First-principles data

| compound | symmetry | system | theory | remark | result | measured |
|---|---|---|---|---|---|---|
| tetragonal Li2HfZnIn2 | I4mm | - | r²SCAN | - | crystal density 7.502 g/cm3; average nearest-neighbor distance ⟨dNN⟩ 2.797 Å; unit-cell parameter a 4.530 Å; unit-cell parameter c 21.03 Å; mean bond length at the Zn site for 8-fold coordination 2.818 Å; mean bond length at the In site for 8-fold coordination 2.893 Å | - |
| tetragonal ordered Ba0.25Ca0.75Te | P4/mmm | - | r²SCAN | - | formation enthalpy -1.92 eV/atom | - |
| rhombohedral Cd3SnS3Se | R3m | - | GGA-PBEsol | - | crystal density 6.160 g/cm3; average nearest-neighbor distance ⟨dNN⟩ 2.746 Å; unit-cell parameter a 3.928 Å; unit-cell parameter c 38.20 Å; mean distance between the cadmium site and the 6 closest atoms 2.749 Å | - |
| YAlSe3 | R3m | on the lattice of BiAlSe3 | r2SCAN+D3(BJ) | without LO-TO splitting | highest phonon wavenumber at q = 0 (without LO–TO splitting) 329 cm^-1 | - |
| LaCu2HgSi | I4mm | - | HISS | - | atomic volume 19.4 Å^3/atom | - |
| HfSeH2 | R3m | - | r²SCAN | - | elastic tensor component C33 244.1 GPa; elastic tensor component C44 59.12 GPa; polycrystalline Poisson's ratio ν (Hill average) 0.228; speed of sound (longitudinal, polycrystalline) 4.918 km s⁻¹; shear sound speed (polycrystalline) 2.920 km s⁻¹; ΘD (elastic) 421.8 K | - |
| triclinic ZnScGaSe3Te | P1 | - | r²SCAN | - | one-third of the trace of the high-frequency dielectric tensor 6.557; directionally averaged long-wavelength refractive index 2.561 | - |
| tetragonal Rh3Zn2In | P4/mmm | - | GGA-PBEsol | - | atomic volume 14.1 Å^3/atom | - |
| GaAl2In2BAs6 | Cm | - | r2SCANh+SOC | - | theoretical energy gap 0.93 eV | - |
| orthorhombic Cs2H2FBr3 | Fmm2 | - | ωB97X | - | atomic volume 32.0 Å^3/atom | - |
| Ba2SnS4 | Ama2 | - | GGA-PBEsol | - | CBM effective mass 0.47 m0 | - |
| rhombohedral Ag2TeI6 | R-3 | - | rVV10 | - | atomic volume 36.0 Å^3/atom | - |
| Pb6SiO8 | F-43m | - | MS1 | - | median optical transition energy E_med 5.483 eV | - |
| NaCl-type BaO | - | - | r²SCAN | - | atomic volume 21.3 Å^3/atom | - |
| tetragonal ErIrSi3 | I4mm | - | SevenNet-0 (machine-learned potential) | without LO-TO splitting | highest phonon wavenumber at q = 0 (without LO–TO splitting) 391 cm^-1 | - |
| monoclinic CdGe2O5 | C2/c | - | optB88-vdW | doubtful | hole effective mass (harmonic mean over directions) 3.184 m0 | - |
| monoclinic Ba2CaWO6 | C2/m | +1% uniaxial strain parallel to [001] | rev-vdW-DF2 | - | atomic volume 15.1 Å^3/atom | unstrained Ba2CaWO6 (I4/m): volume 14.81 Å³/atom (diffraction) |
| CaC4O4 | I41/amd | - | r²SCAN | - | static dielectric constant ε0 7.0 | - |
| Zr2IClBr4 | Pm | - | r2SCAN+D3(BJ) | - | max. Γ phonon freq. (computed cell) 293.5 cm^-1; enthalpy of mixing ΔH_mix from the Ama2 end members ZrIBr2 and ZrClBr2 -5.779 meV atom⁻¹ | - |
| Y2Co3Al | R-3m | - | PET-OMat-S (machine-learned potential) | - | formation enthalpy -0.30 eV/atom | - |
| rhombohedral SiBiSe3 | R-3 | - | rVV10 | - | formation enthalpy -0.39 eV/atom | - |
| rhombohedral Ni3AgAu2In6 | R-3 | +1.5% equibiaxial strain in (0001) | r2SCAN+SOC | - | atomic volume 20.0 Å^3/atom | - |
| tetragonal LaPtIn3 | I4mm | +2% equibiaxial strain in (001) | PET-OMAD-S (machine-learned potential) | doubtful: it relaxed to a cell whose proportions differ from the given one's by over 8% | lowest zone-center optical phonon frequency (negative if imaginary) 24.71 cm^-1 | - |
| tetragonal Cs2GeCl5I | I4mm | - | GGA-PBEsol | - | bulk modulus B 11 GPa | - |
| Ta2WO8 | Cm | +1.5% biaxial strain in the (001) plane | GGA-PBEsol | - | lowest zone-center optical phonon frequency (negative if imaginary) -243.8 cm^-1 | - |
| cubic Al3BN4 | P-43m | under 6 GPa pressure | HSE06+BSE | - | refractive index at 589 nm including excitonic effects 2.211 | - |
| monoclinic Tl2HfCl2Br4 | C2/m | - | r²SCAN | - | mean distance between the thallium site and the 5 closest atoms 3.431 Å | - |
| hexagonal LiRh6Si4 | P-6m2 | - | HSE | - | atomic volume 13.8 Å^3/atom | - |
| cubic antiperovskite Sr3SnO | - | -0.8% uniaxial strain parallel to [001] | PBEsol+D3 | - | elastic strain energy 0.516 meV atom⁻¹; uniaxial stress σ (positive in tension) -0.819 GPa | - |
| monoclinic MgCd4Te3S2 | Cm | - | LDA | doubtful: it includes the strain energy of another functional's geometry | enthalpy of mixing ΔH_mix from the Imm2 end members MgCd4Te5 and MgCd4S5 34.63 meV atom⁻¹ | - |
| tetragonal Al4NP2As | P-4m2 | - | HSE | - | atomic volume 17.8 Å^3/atom | - |
| orthorhombic ordered Sn0.2Si0.8C | Imm2 | - | PET-OMAD-S (machine-learned potential) | - | bulk modulus B 193 GPa | - |